First-principles data

Crystal & Symmetry & Case & Theory & Remark & Result & lab value \\
\hline
GaTe & - & sheet & DFT-r2SCAN & without LO-TO splitting & top zone-centre optical mode 290 cm-1 & - \\
Ge2SbAsTe5 & P3m1, no. 156 & - & rev-vdW-DF2 & - & cell volume per atom 28.8 Å3/atom & - \\
rock salt SnSe & - & biaxially strained by +1.5% in the (001) plane & rev-vdW-DF2 & - & cell volume per atom 28.1 Å3/atom & unstrained SnSe (Fm-3m): volume = 27.27 Å³/atom (diffraction) \\
rhombohedral CrBr3 & - & (0001) in-plane biaxial strain of -1.5%, no out-of-plane cell relaxation & rev-vdW-DF2 & - & average distance from each atom to its closest neighbor 2.493 angstrom; shortest Cr–X distance (X in the first shell) 2.493 angstrom; d_max from Cr to its first coordination shell 2.494 angstrom & - \\
Ca2Ge & P63/mmc, no. 194 & at a pressure of 2 GPa & DFT-PBEsol & - & volumetric change -4.522 % & - \\
ZrHfO4 & R-3m, no. 166 & - & DFT-PBEsol & - & a-axis length 3.566 angstrom; lattice parameter c 34.95 angstrom; calculated density 8.638 g/cm^3; average distance from each atom to its closest neighbor 2.175 angstrom; minimum nearest-neighbour distance for Zr 2.188 angstrom & - \\
NiTa2 & I4/mcm, no. 140 & cell parameters taken from Zr2Ni & DFT-PBE & - & N(E) within ~0.2 eV of EF 1.093 states/eV per atom & - \\
GaIn5N6 & P3m1 & -1.5% biaxial strain in the (11-20) plane & DFT-PBE & - & cell volume per atom 15.1 Å3/atom & - \\
Mg2Pb3S3Se2 & R3m, no. 160 & - & PET-OMat-S (machine-learned potential) & - & softest optical mode frequency at q = 0 (negative if unstable) 34.56 cm-1 & - \\
CaMgGe & F-43m & -3% biaxial strain in the (111) plane, other dimensions held & DFT-PBEsol & - & average distance from each atom to its closest neighbor 2.829 angstrom; shortest Mg–X distance (X in the first shell) 2.823 angstrom; d_max from Mg to its first coordination shell 2.924 angstrom & - \\
GeSi5N8 & I-4, no. 82 & - & GFN1-xTB (tight binding) & - & effective mass of electrons 0.93 m0 & - \\
FeCa2O3F & P4/nmm, no. 129 & - & PBE+U & - & cell volume per atom 13.0 Å3/atom & - \\
B2S2Te & I41md, no. 109 & -2.4% [110] uniaxial strain & MS2 & - & calculated energy band gap 2.21 eV & - \\
quartz (SiO2) & P3221, no. 154 & - & SevenNet-0 (machine-learned potential) & - & E_form -2.84 eV/atom & formation enthalpy = -910.94 kJ/mol (alpha quartz) \\
AlN & - & - & DFT (LDA) & without LO-TO splitting & top zone-centre optical mode 732 cm-1 & AlN (F-43m): highest zone-centre phonon = 646 cm⁻¹ (film, infrared spectroscopic ellipsometry) \\
Sn3SiGe5C9 & P31m, no. 157 & biaxially strained by -1% in the (0001) plane & DFT-PBEsol & - & calculated energy band gap 1.03 eV & - \\
SrAsFeReO6 & R3 & on the lattice of SrAsFeMnO6 & DFT-PBE & - & net spin moment 0.20 μB/atom & - \\
SeO2 & P41212, no. 92 & - & DFT-PBE & - & frequency of the highest optical mode at Γ in the computed cell 822.1 cm-1 & - \\
ZrAl2BaO6 & R32, no. 155 & - & DFT-PBEsol & - & cell volume per atom 10.8 Å3/atom & - \\
Al2GaInP4 & R3m, no. 160 & +1.5% [0001] uniaxial strain & DFT (LDA) & - & harmonic average of the effective mass of holes over crystal directions 0.327 m0 & - \\
VWP2Cl2 & P-6m2, no. 187 & - & DFT-PBEsol & doubtful: it includes the strain energy of another functional's geometry & E_form -0.09 eV/atom & - \\
Ni2IrPtSi2 & P3m1, no. 156 & - & PET-OMat-S (machine-learned potential) & - & cell volume per atom 13.4 Å3/atom & - \\
MnCdB4H16 & Cmm2 & - & PET-OMat-S (machine-learned potential) & - & cell volume per atom 9.3 Å3/atom & - \\
IrWO4 & Pmmm, no. 47 & - & MACE-MPA-0 (machine-learned potential) & doubtful: it relaxed to a cell whose proportions differ from the given one's by over 8% & bulk modulus K 211 GPa & - \\
1T-TiSe2 & P-3m1 & -1.2% biaxial strain in the (0001) plane & PBE+D3(BJ) & - & cell volume per atom 20.1 Å3/atom & unstrained TiSe2 (P-3m1): volume = 21.80 Å³/atom (diffraction) \\
CoRuMo2Ta4 & R-3m, no. 166 & biaxially strained by -2% in the (0001) plane & DFT-PBEsol & - & net spin moment 0.14 μB/atom & - \\
Hf2TaS3Se3 & P3m1 & -3.6% biaxial strain in the (0001) plane, other dimensions held & DFT-PBEsol & - & N(E) within ~0.2 eV of EF 0.310 states/eV per atom & - \\
GeBiSbTe4 & R3m & +2% biaxial strain in the (0001) plane & DFT-HSE06 & doubtful: the step to a band edge, which was taken from another method's bands, may not hold here & calculated lowest direct bandgap 0.275 eV & unstrained GeBiSbTe4 (trigonal, R-3m): band gap = 0.2 eV \\
AgCsO & I4/mmm, no. 139 & biaxially strained by +2% in the (001) plane & DFT-HSE06 & - & calculated energy band gap 2.62 eV & - \\
GeSi5 & Imm2, no. 44 & +1.2% shear, axes [100] and [001] & DFT-r2SCAN & - & calculated lowest direct bandgap 1.264 eV & - \\
hcp Mg & - & +0.75% [11-20] uniaxial strain & MACE-MPA-0 (machine-learned potential) & - & softest optical mode frequency at q = 0 (negative if unstable) 119.0 cm-1 & - \\
Si6GeSn5 & P3m1, no. 156 & (0001) in-plane biaxial strain of -3%, no out-of-plane cell relaxation & DFT-PBEsol & - & E(ε) − E(0) 24.69 meV atom⁻¹; average in-plane normal stress (+ tensile, − compressive) -5.218 GPa & - \\